Formula	Space group	System	Theory	Remark	Result	measured
RbAgCdS2	P2/c	-	PET-OMAD-S (machine-learned potential)	-	shear modulus (Hill average) 5.59 GPa; Young's modulus (Hill average) 15.32 GPa; Poisson's ratio (Hill average) 0.370; longitudinal speed of sound in a polycrystal 2.395 km/s; transverse speed of sound in a polycrystal 1.088 km/s; elastic Debye temperature 123.3 K	-
HI3	P21/m	at 6 GPa	sX-LDA	-	calculated smallest direct gap 0.480 eV	-
Nb3C2	P4/mbm	-	GGA-PBEsol	without LO-TO splitting	highest zone-center phonon frequency 548 cm-1	-
WPd3	Pm-3n	-	PET-OMat-S (machine-learned potential)	without LO-TO splitting	highest zone-center phonon frequency 338 cm-1	-
Ni5Ag4	I4/mmm	-	PBEsol+DMFT	-	calculated band gap 0.00 eV	-
Co3PtNi2	P3m1	-	MS-PBEl	-	net magnetic moment 1.18 μB/atom	-
Na5CuN2	I4/mmm	at 6 GPa	r²SCAN	-	density of states within about 0.2 eV of the Fermi level 0.306 states/eV per atom	-
HfZr2TiN2	Amm2	-	SCAN	-	formation energy -1.41 eV/atom	-
cubic perovskite lithium metatantalate	-	-	GGA-PBEsol	-	volume 12.1 Å³/atom	LiTaO3 (R3c): volume 10.57 Å³/atom (293 K, diffraction)
Ag2Cu2O3	I4_1/amd	-	PBEsol+SOC	-	calculated band gap 0.00 eV	Ag2Cu2O3 (I41/amd): optical gap 2.2 eV (direct, RF magnetron sputtered film)
NaSbS2 (sodium metathioantimonite)	C2/c	-	LDA	-	volume 21.7 Å³/atom	NaSbS2 (P-1): volume 23.95 Å³/atom (diffraction)
ZrW3O8	Cm	-	r²SCAN	-	formation energy -2.20 eV/atom	-
MgZrCo2	Fm-3m	+1.5% biaxial strain in the (110) plane	GGA-PBEsol	-	volume 14.4 Å³/atom	-
TaRh3Co3Al	Amm2	-	MACE-MPA-0 (machine-learned potential)	-	lowest optical phonon at the zone centre (negative if imaginary) 80.92 cm⁻¹	-
Zr2VS4Te2	Cm	+1.5% shear strain between [010] and [001]	r2SCAN+D3(BJ)	-	net magnetic moment 0.15 μB/atom	-
PtIr5Al6	Cmmm	-	MS0	-	calculated band gap 0.00 eV	-
NbCo	P2/m	-	r²SCAN	-	mean distance from the Co site to its 12 nearest neighbours 2.695 Å	-
Zr2Ru6C	Fm-3m	-	GGA-PBEsol	-	formation energy -0.32 eV/atom	-
C4H10N2S4	P2_1/c	-	rVV10	-	volume 12.4 Å³/atom	-
L10 AuCu	P4/mmm	-0.8% uniaxial strain along [110]	r²SCAN	-	volume 14.5 Å³/atom	unstrained AuCu (P4/mmm): volume 14.39 Å³/atom (diffraction)
Hf2Zr2Se7Te	Pm	-	rev-vdW-DF2	-	formation energy -1.29 eV/atom	-
Al2TeSe	P63mc	-	r2SCAN+D3(BJ)	-	lowest optical phonon at the zone centre (negative if imaginary) 18.34 cm⁻¹	-
K6H2ClF3	Cm	-	WC	doubtful: it includes the strain energy of another functional's geometry	formation energy -1.73 eV/atom	-
C8H24Al2N2	P21/c	-	vdW-DF3-opt1	-	volume 8.5 Å³/atom	volume 9.71 Å³/atom (293 K, diffraction)
alpha-La2WO6	-	-1.5% biaxial strain in the (001) plane	HSE06	-	calculated band gap 4.37 eV	-
AsCl5 (arsenic(V) chloride)	P2_1/c	-	rVV10	-	shear modulus (Hill average) 5.86 GPa; Young's modulus (Hill average) 15.18 GPa; Poisson's ratio (Hill average) 0.295	-
wurtsalt ZnZrN2	P3m1	-	GGA-PBEsol	-	bulk modulus 194 GPa	-
Ta2CrAg	P4/mmm	-	r²SCAN	-	elastic Debye temperature 240.4 K	-
Ti2ZrMoC4	C2/m	-	PET-OMat-S (machine-learned potential)	without LO-TO splitting	highest zone-center phonon frequency 696 cm-1	-
BaHfPb2O6	F-43m	-	GAM	doubtful	hole mass (harmonic mean over directions) 1.650 m_e	-
Fe4NiAl5	P4/mmm	-	MACE-MPA-0 (machine-learned potential)	without LO-TO splitting	highest zone-center phonon frequency 316 cm-1	-
Pt2Ti3Si4	P3m1	-	AM05	doubtful: it includes the strain energy of another functional's geometry	formation energy -0.49 eV/atom	-